InGa2BN4 in Pm by HSE → calculated direct gap Eg,dir 2.208 eV
wurtzite boron nitride, uniaxial strain ∥ [11-20]: -1.5% by GW (G₀W₀@PBEsol) → calculated bandgap 6.62 eV [experiment: unstrained BN (phase not stated): band gap 6.4 eV (300 K, indirect)]
S3Sn2Te in P-3m1, trigonal, biaxially strained by +1% in the (0001) plane by rVV10 → calculated direct gap Eg,dir 0.413 eV
SSeSn3Te in P3m1, trigonal by GGA-PBEsol (remark: without LO-TO splitting) → highest Γ-point phonon frequency 190 cm⁻¹
elemental nitrogen in P-1, triclinic by DSH → calculated bandgap 14.80 eV [experiment: N2 (Pa-3): optical gap 8.5 eV (film, 6 K, VUV absorption)]
SSe3Ta4Ti4 in I4mm, tetragonal by r2SCAN+D3(BJ) → mean density of states in a window of roughly ±0.4 eV centred on EF 0.533 states/eV per atom, highest Γ-point phonon frequency of the simulation cell 334.4 cm⁻¹, ΔH_mix relative to TiTaSe (P4/nmm) and TiTaS (P4/nmm) 3.219 meV atom⁻¹
NbMoSi2 in P3m1 by PET-OMat-S (machine-learned potential) → minimum optical phonon frequency ω_min at the Γ point (imaginary modes negative) 107.5 cm⁻¹
Cu2O2Sr in I4_1/amd, tetragonal, uniaxial strain ∥ [110]: -1.6% by LDA → calculated bandgap 1.57 eV [experiment: unstrained Cu2O2Sr (I41/amd): band gap 3.3 eV]
Nb2S8SnTi in P-1, triclinic by rVV10 → atomic volume 21.4 Å³/atom
2H-tungsten(IV) selenide in P6_3/mmc, hexagonal, uniaxial strain ∥ [11-20]: +3% by HSEsol → calculated direct gap Eg,dir 1.749 eV [experiment: WSe2 (P63/mmc): smallest direct gap 1.69 eV (as the energy of the A exciton, extrapolated to 0 K, by reflectance contrast spectroscopy, on a flake 20 nm thick)]
IrPtW2 in P4/mmm, tetragonal by r²SCAN → e-ph resistivity at 300 K (I ∥ ab) 16.60 μΩ cm, phonon-induced electrical resistivity in the c direction at 300 K 38.53 μΩ cm, λ 1.024, electron mean free path at 300 K 7.261 nm
Ag2B in Immm, orthorhombic by r2SCAN+SOC → mean density of states in a window of roughly ±0.4 eV centred on EF 0.405 states/eV per atom
Ta3W5 in Im-3m by r²SCAN → minimum optical phonon frequency ω_min at the Γ point (imaginary modes negative) 144.5 cm⁻¹
AgCdCuSe4Si in I-4, tetragonal by LDA (remark: doubtful: it includes the strain energy of another functional's geometry) → enthalpy of formation -0.30 eV atom⁻¹
LaScZn4 in P6/mmm by r2SCAN+SOC → mean density of states in a window of roughly ±0.2 eV centred on EF 0.689 states/eV per atom
CGe4 in R3m, rhombohedral by r2SCAN+SOC → enthalpy of formation 0.49 eV atom⁻¹
GePdSc in P-62m, hexagonal by GGA-PBEsol → mean density of states in a window of roughly ±0.2 eV centred on EF 0.569 states/eV per atom
BiCd4 in P-3m1, trigonal by r²SCAN → atomic volume 24.6 Å³/atom
2H-WS2 in P63/mmc, +1% uniaxial strain along [11-20] by GFN1-xTB (tight binding) (remark: doubtful: it relaxed to a cell whose proportions differ from the given one's by over 8%) → strain energy Es 1.008 meV atom⁻¹, σ (uniaxial, tension positive) 1.872 GPa
Au2Mg2Y in I4/mmm, tetragonal by HSE → minimum optical phonon frequency ω_min at the Γ point (imaginary modes negative) 67.25 cm⁻¹
BaSbSc in P4/nmm, tetragonal by WC → mean density of states in a window of roughly ±0.2 eV centred on EF 1.392 states/eV per atom
Bi2S2Se in Immm, orthorhombic by optB86b-vdW → calculated bandgap 0.80 eV
PtS2Se2Ti in P-3m1, trigonal by HISS (remark: doubtful) → calculated bandgap 0.46 eV
Ba4ClSbTe2 in I4/mmm, tetragonal by LDA → orientationally averaged effective hole mass (harmonic average) 0.298 m0
Al2S5SeZn3 in R3, rhombohedral, -1.5% biaxial strain parallel to (0001), zero out-of-plane strain by MACE-MPA-0 (machine-learned potential) → strain energy Es 3.725 meV atom⁻¹, average of the two in-plane principal stresses (tension taken as positive) -1.878 GPa
indium antimony telluride in Immm, orthorhombic, at 2 GPa by r2SCAN+SOC → mean density of states in a window of roughly ±0.2 eV centred on EF 0.268 states/eV per atom
A15 Mo3Al in Pm-3n by MS1 → mean density of states in a window of roughly ±0.4 eV centred on EF 0.425 states/eV per atom
β-cristobalite SiO2 in I-42d, +4.5% biaxial strain in the (110) plane by GGA-PBEsol → atomic volume 16.5 Å³/atom [experiment: unstrained SiO2 (P3221): volume 12.57 Å³/atom (diffraction)]
Ac2MgO4 in I4/mmm, tetragonal by LDA → atomic volume 14.0 Å³/atom
Ta2Co in I4/mcm, -2% biaxial strain in the (110) plane by PET-OMAD-S (machine-learned potential) → atomic volume 14.8 Å³/atom [experiment: unstrained Ta2Co (I4/mcm): volume 15.49 Å³/atom (diffraction)]
Ag4ScZr3 in I4mm, tetragonal by r²SCAN (remark: without LO-TO splitting) → highest Γ-point phonon frequency 231 cm⁻¹
CaMg2P2 in P-3m1 by B3PW91 → minimum optical phonon frequency ω_min at the Γ point (imaginary modes negative) 163.1 cm⁻¹